Computed values

crystal	symmetry	case	expt.	functional	remark	result
Pd<sub>8</sub>PtFe<sub>2</sub>Mn	Pmm2	in the unit cell of MnFe<sub>2</sub>PtNi<sub>8</sub>	-	DFT-PBEsol	-	average nearest-neighbour interatomic distance 2.496 Å; Pd-site bond length averaged over the 12 nearest neighbours 2.506 Å
MnAgF3	R-3, no. 148	-	-	DFT-r2SCAN	-	largest local spin magnetic moment μ<sub>spin</sub> 4.610 Bohr magnetons
Ni<sub>4</sub>PtCoFe<sub>2</sub>	Pmm2	+4.5% [010] uniaxial strain	-	DFT-PBEsol	-	total magnetic moment per atom 1.3 Bohr magnetons per atom
HfTiO4	P-421m	+2.4% biaxial strain in the (001) plane, other dimensions held	-	SevenNet-0 (machine-learned potential)	-	energy relative to the unstrained structure 15.82 meV/atom; mean in-plane normal stress in the tension-positive convention 8.408 GPa
Sr2MgReO6	Fm-3m	-	-	DFT-r2SCAN	-	calculated band-gap energy 0.0 eV
Ga<sub>3</sub>MnHo	P4/mmm	-	-	DFT-PBE	-	average volume per atom 18 Å³/atom
eta2-CuAl	C2/m	-1.2% (001) biaxial strain	unstrained CuAl (C2/m): volume 14.03 Å³/atom (diffraction)	EAM (force field)	-	average volume per atom 13 Å³/atom
LaScAlN3	P3m1	-	-	WC	doubtful: it includes the strain energy of another functional's geometry	formation energy per atom -1.5 eV per atom
In2TeS	Fmmm	-	-	DFT-r2SCAN	-	formation energy per atom -0.5 eV per atom
ZrTi2VS8	P2/m	-	-	DFT-PBEsol	-	average volume per atom 18 Å³/atom
ordered Zr<sub>0.5</sub>Ti<sub>0.5</sub>O<sub>2</sub>	Cmmm	-	-	DFT-r2SCAN	-	harmonic average of the effective mass of holes over crystal directions 2.049 m_e
AlGa2N3	P3m1	-	-	DFT-PBE	without LO-TO splitting	ω<sub>max</sub>(Γ) 729 1/cm